Task: estimate the PBE result for antifluorite Mg2Si ([111] axis strained uniaxially by -1.2%).
Answer: E(ε) − E(0) 1.100 meV/atom and applied uniaxial stress (σ > 0 for tension) -1.372 GPa

Q: What does RPBE give for hexagonal close-packed Na?
A: The (ρλ)_ab is 14.64 10⁻¹⁶ Ω m² and the ρ_0 × λ (∥ c) is 14.69 10⁻¹⁶ Ω m².

Task: estimate the PBE result for rhombohedral ScInN2 [No. 160] ([11-20] axis strained uniaxially by +1.5%).
Answer: cell volume per atom 15.4 A^3/atom

Task: estimate the optB88-vdW result for orthorhombic VPd2 [No. 71] (using the TaPd2 cell parameters).
Answer: average DOS within approximately ±0.2 eV of the Fermi level 1.030 states/eV per atom and mean carrier speed at the Fermi energy 3.214 10⁵ m/s

Q: What does PBE give for kotulskite (PdTe) [P63/mmc]?
A: The lowest zone-center optical phonon frequency (negative if imaginary) is 80.20 1/cm.

Task: estimate the PET-OMAD-S+D3(BJ) (machine-learned potential) result for Be4Te3Se [P-43m].
Answer: mean κ_lat (T = 300 K) 57.15 W/m-K and directionally averaged lattice thermal conductivity at 300 K without isotope scattering 82.53 W/m-K

Task: estimate the rigid-ion Morse (force field) result for rhombohedral BaTiO3 [R3m] (-3% uniaxial strain along [0001]) (remark: doubtful).
Answer: cell volume per atom 12.6 A^3/atom
Experimentally, unstrained BaTiO3 (R3m) has a volume of 12.84 Å³/atom (diffraction).

Q: What does PW91 give for orthorhombic TiWAl6 [No. 65]?
A: The formation enthalpy is -0.30 eV/atom.

Task: estimate the PBEsol result for wurtzite CdS.
Answer: cell volume per atom 24.8 A^3/atom
As measured, it has a volume of 25.12 Å³/atom (diffraction).

Q: What does PBEsol give for α-Zr [No. 194] (under an applied pressure of 1.5 GPa) (remark: without LO-TO splitting)?
A: The top zone-centre optical mode is 169 1/cm.

Task: estimate the PBEsol result for tetragonal AgTlSe2 [No. 122].
Answer: lowest zone-center optical phonon frequency (negative if imaginary) 27.11 1/cm

Task: estimate the PBEsol result for TiTaB2 [P4/mmm].
Answer: formation enthalpy -0.56 eV/atom

Task: estimate the PET-OMAD-S (machine-learned potential) result for cubic KTaSe3 [No. 221].
Answer: cell volume per atom 25.6 A^3/atom

Task: estimate the PBEsol result for Al (+1% (110) biaxial strain, out-of-plane dimension fixed).
Answer: average DOS within approximately ±0.2 eV of the Fermi level 0.411 states/eV per atom, mean carrier speed at the Fermi energy 14.38 10⁵ m/s, Drude plasma energy ħω_p averaged over directions 12.40 eV, (ρλ)_avg over directions 5.072 10⁻¹⁶ Ω m², E(ε) − E(0) 1.723 meV/atom and avg. in-plane stress (+ = tension) 1.724 GPa
When unstrained Al (Fm-3m) is measured, the plasma energy is 15.2 eV (from fit of measured dielectric function to free-electron model, optical) and the product of resistivity and mean free path is 7.6 10⁻¹⁶ Ω m² (single crystal, by Fuchs' model, residual resistivity against thickness).

Task: estimate the LDA result for cubic LiRhAl2 [No. 225].
Answer: average DOS within approximately ±0.2 eV of the Fermi level 0.366 states/eV per atom and mean carrier speed at the Fermi energy 8.219 10⁵ m/s

Q: What does r²SCAN give for rhombohedral VZrC2 [No. 166]?
A: The average DOS within approximately ±0.2 eV of the Fermi level is 0.434 states/eV per atom, the mean carrier speed at the Fermi energy is 4.157 10⁵ m/s, the Drude plasma energy ħω_p averaged over directions is 4.569 eV, the basal-plane Drude plasma energy ħω_p is 4.268 eV, the intraband plasma frequency ω_p (E ∥ c) is 5.118 eV and the (ρλ)_avg over directions is 11.24 10⁻¹⁶ Ω m².

Q: What does LDA give for half-Heusler MgCuBi [No. 216]?
A: The average DOS within approximately ±0.2 eV of the Fermi level is 0.179 states/eV per atom and the mean carrier speed at the Fermi energy is 8.103 10⁵ m/s.

Q: What does mBJ+SOC give for GaAs (strained +1.5% in shear between [110] and [001])?
A: The theoretical energy gap is 1.30 eV.
As measured, unstrained GaAs (cubic, F-43m) has a band gap of 1.35 eV.

Task: estimate the PBE result for cubic Ir2Sb [No. 225].
Answer: incompressibility 198 GPa

Q: What does HSE06@PBE give for cubic BAs [F-43m] (+3.6% uniaxial strain along [111])?
A: The theoretical energy gap is 1.72 eV.
As measured, unstrained BAs (zincblende, F-43m) has a band gap of 1.82 eV.

Q: What does PBE give for Ca3MgO4 [Pm-3m]?
A: The formation enthalpy is -2.82 eV/atom.

Task: estimate the LDA result for zinc-blende SiGe [F-43m] (-2.4% biaxial strain in the (001) plane, other dimensions held).
Answer: E(ε) − E(0) 15.41 meV/atom and avg. in-plane stress (+ = tension) -5.147 GPa

Task: estimate the rev-vdW-DF2 result for BN [P-6m2] (started as P-6m2).
Answer: incompressibility 138 GPa
As measured, BN (zinc blende, F-43m) has a bulk modulus of 400 GPa (Brillouin scattering).

Q: What does PET-MAD-S 1.6 (machine-learned potential) give for InP (+0.75% equibiaxial strain in (001))?
A: The cell volume per atom is 25.9 A^3/atom.
When unstrained InP (F-43m) is measured, the volume is 25.03 Å³/atom (diffraction).